Task: estimate the GW (G0W0 from PBEsol) result for PbClBr [Pnma, No. 62].
Answer: theoretical Eg^dir 4.418 eV

Q: What does MACE-MPA-0 (machine-learned potential) give for Pb3Zn2S5 [C2/m, No. 12]?
A: The softest optical mode frequency at q = 0 (negative if unstable) is -48.02 1/cm.

Q: What does r2SCAN meta-GGA give for a cobalt dopant on a palladium site in Sc4Pd2AuIn [R-3m, No. 166] (1 out of 8)?
A: The energy of substitution is 1.21 eV.

Task: estimate the HSE06 hybrid DFT result for Ni15AgB8 [Imm2, No. 44].
Answer: average DOS within approximately ±0.4 eV of the Fermi level 0.369 states/eV per atom

Task: estimate the r2SCAN meta-GGA result for a neutral Ge vacancy in a sheet of GeTe (32-atom cell) (remark: doubtful).
Answer: work function Φ 5.29 eV

Q: What does HSE06 hybrid DFT give for the Co3Zn2Ge2(0001) surface [R-3m, No. 166] (d_slab = 12.9 Å)?
A: The theoretical bandgap energy is 0.00 eV.

Q: What does HSE12 give for Ni2AuGa [P4/mmm]?
A: The average DOS within approximately ±0.4 eV of the Fermi level is 0.220 states/eV per atom.

Task: estimate the HSE06 hybrid DFT result for a rhodium dopant on a magnesium site in wolframite-type MgWO4 (1 out of 4) (remark: doubtful).
Answer: theoretical largest energy gap near the Fermi level 1.174 eV
In experiments on undoped MgWO4 (wolframite, monoclinic, P2/c), the band gap is 4.06 eV.

Task: estimate the PET-OMat-S (machine-learned potential) result for an antimony dopant on a zirconium site in ordered PbZr0.5Ti0.5O3 [Cm, No. 8] (1 out of 4).
Answer: energy of substitution 6.27 eV

Q: What does HSE06 hybrid DFT give for a neutral phosphorus-on-indium antisite (site 3 of 5) in In5AlP3Sb3 [Cm, No. 8] (36-atom supercell)?
A: The theoretical largest energy gap near the Fermi level is 0.554 eV and the theoretical HOMO-LUMO gap is 0.554 eV.

Task: estimate the DFT-LDA result for an oxygen dopant on a carbon site (next to 3 Nb and 3 Ti) in TiNb3C2N2 [R3m, No. 160] (1 out of 8).
Answer: average DOS within approximately ±0.4 eV of the Fermi level 0.354 states/eV per atom

Task: estimate the SG4 result for a scandium dopant on a titanium site in Ag2CuTiS4 [I-42m, No. 121] (1 out of 4).
Answer: average DOS within approximately ±0.4 eV of the Fermi level 0.628 states/eV per atom

Q: What does r2SCAN meta-GGA give for Mg3ZrPt2 [Pmc21, No. 26]?
A: The average DOS within approximately ±0.4 eV of the Fermi level is 0.483 states/eV per atom.

Task: estimate the HISS result for CaGa2Sn [Pnma, No. 62].
Answer: theoretical bandgap energy 0.00 eV

Q: What does DFT-LDA give for the MoSi2-type OsAl2(110) surface (d_slab = 8.9 Å) (remark: doubtful: it includes the strain energy of another functional's geometry)?
A: The surface energy is 2.41 J/m2.

Q: What does HSE06 hybrid DFT give for ordered Sn0.75Ge0.25Se [Cmc21, No. 36]?
A: The theoretical bandgap energy is 1.27 eV.

Task: estimate the DFT (PBEsol) result for CdHg5S3Se3 [Cm].
Answer: heat of formation -0.24 eV/atom

Task: estimate the HISS+SOC result for the TaN(110) surface [I41md, No. 109] (d_slab = 5.1 Å).
Answer: electron affinity (EA) 2.44 eV

Task: estimate the HSE06 hybrid DFT result for a nickel dopant on a palladium site (site 1 of 7) in Mo3Pd13 [Amm2, No. 38] (1 out of 26).
Answer: energy of substitution 0.59 eV

Task: estimate the DFT (PBEsol) result for TaPt5 [C2/m, No. 12].
Answer: average DOS within approximately ±0.2 eV of the Fermi level 0.655 states/eV per atom

Q: What does MACE-MPA-0 (machine-learned potential) give for Cl substituting for Br (site 1 of 2) in CsYIn2Br6 [R3] (1 in 18)?
A: The energy of substitution is -0.37 eV.

Task: estimate the r2SCAN+rVV10 result for Li8NbO6 [R-3].
Answer: average DOS within approximately ±0.4 eV of the Fermi level 0.394 states/eV per atom

Q: What does HSE06 hybrid DFT give for a thin film exposing the (001) face of LiCaAs (roughly 8 Å in thickness, outermost Ca sites occupied by Cd)?
A: The ionization potential is 4.24 eV.

Task: estimate the HSE06 hybrid DFT result for the Nb4AlC2P(11-20) surface [P-6m2, No. 187] (d_slab = 7.9 Å).
Answer: work function Φ 3.67 eV